DFT results

Q: What does r2SCAN+U give for ZnV2TeO8 (P21/c, No. 14)?
A: The volume per atom is 14.4 Å3/atom.

Q: What does r2SCAN+rVV10 give for Na2CdSnS4 (I-4)?
A: The net magnetization is 0.00 μB/atom.

Task: estimate the DFT (r2SCAN) result for the (0001) surface of Gd2O3 (gadolinium oxide) (R-3m, No. 166).
Answer: surface energy σ 0.35 J/m²

Task: estimate the r2SCAN+rVV10 result for CuAlTe2 (copper aluminum telluride) (P21/c, No. 14).
Answer: formation energy -0.38 eV/atom

Task: estimate the DFT (r2SCAN) result for Er3RhB4 (erbium rhodium boride) (P-6m2, No. 187) (element: Rh).
Answer: surface energy of the most stable facet and termination 1.57 J/m², Φ (lowest-energy face, lowest-energy termination) 3.82 eV and Rh fraction of the lowest-energy surface in top view 0.00 %

Task: estimate the DFT (r2SCAN) result for Ti2Cd4N (titanium cadmium nitride) (P-3m1, No. 164).
Answer: formation energy -0.65 eV/atom

Q: What does DFT (r2SCAN) give for a neutral Nb vacancy in SrNb8O14 (Pbam)?
A: The ΔM_tot per vacancy is 1 μ_B.

Q: What does the study of adsorption in HSE06 (starting from r2SCAN's structures) give for intermetallic Mg2Zn(0001) (P-3, No. 147)?
A: The HSE06-calculated chlorine adsorption energy ΔE_Cl is -1.67 eV.

Q: What does r2SCAN+U give for Mg8Mo16O31F (Cm, No. 8)?
A: The G is 45 GPa and the Young's modulus E is 122 GPa.

Task: estimate the DFT (r2SCAN) result for BiAs3O6 (P4332).
Answer: G 11 GPa and Young's modulus E 26 GPa

Q: What does HSEsol give for ordered KBaNbTe0.125S3.875 (Pm, No. 6)?
A: The computed electronic band gap E_g with SOC included is 2.84 eV, the crystal density is 3.43 g cm⁻³ and the signed distance to the hull of all other phases (positive above) is 12 meV atom⁻¹.

Q: What does DFT-PBEsol give for Hf3Zr2TaC4N2 (Pmma, No. 51)?
A: The K_0 is 272 GPa.

Task: estimate the DFT (r2SCAN) result for RbV18S4 (rubidium vanadium sulfide) (P4/mmm, No. 123).
Answer: crystal density 5.27 g cm⁻³, signed distance to the hull of all other phases (positive above) 48 meV atom⁻¹, cohesive energy of the solid 4.63 eV/atom and total DOS at the Fermi energy 0.93 per eV per atom

Q: What does DFT (r2SCAN) give for La12BiMg3Al5Se27 (P3, No. 143)?
A: The volume per atom is 26.8 Å3/atom.

Q: What does DFT (r2SCAN) give for Nb3Cr3C (Fd-3m)?
A: The G is 133 GPa and the Young's modulus E is 340 GPa.

Q: What does the RPA on parting layers (on PBEsol's orbitals, with r2SCAN+D4's spacing and relaxation) give for ZrCl2 (P63/mmc)?
A: The exfoliation energy per unit area at the RPA level is 14.2 meV/Å^2.

Q: What does r2SCAN+rVV10 give for Zr2O3Te (P4/nmm)?
A: The G is 54 GPa and the Young's modulus E is 134 GPa.

Task: estimate the DFT (r2SCAN) result for V13S24 (C2/m).
Answer: crystal elongation from the Wulff construction 1.11, flatness of the equilibrium crystal habit 1.57, relative area of the most exposed facet family in the Wulff construction 24 %, weighted surface energy of the Wulff shape 0.30 J/m², energy of formation for a particle 5 nanometres in size -1.033 eV/atom and Wadell sphericity of the Wulff polyhedron 0.86

Task: estimate the DFT (r2SCAN) result for Ba3SnMo4O16 (barium tin molybdenum oxide) (C2, No. 5).
Answer: volume per atom 16.6 Å3/atom

Task: estimate the r2SCAN+U result for KCa3CeV3O13 (P-1, No. 2).
Answer: crystal density 3.74 g cm⁻³ and signed distance to the hull of all other phases (positive above) 25 meV atom⁻¹

Task: estimate the DFT (r2SCAN) result for half-Heusler SmPtSb.
Answer: G 48 GPa and Young's modulus E 124 GPa

Task: estimate the DFT (r2SCAN) result for the (11-1) surface of AgAuO2 (P21/c).
Answer: surface energy σ 1.02 J/m²

Task: estimate the optB86b-vdW result for 3R-MoTe2 (R3m).
Answer: formation energy -0.25 eV/atom
In experiments on MoTe2 (P21/m), the formation enthalpy is -84 kJ/mol (powder, 298.15 K, quoted from O'Hare and Hope).

Q: What does DFT (r2SCAN) give for interstitial H in Fe6Rh7Ga (R-3)?
A: The interstitial hydrogen binding energy is -0.60 eV, the relaxation volume of one H interstitial is 3.2 Å3, the change in total magnetization of the cell upon insertion of one H atom is -0.82 μ_B and the drop in the cell's total magnetization with one H atom added is 0.82 μ_B.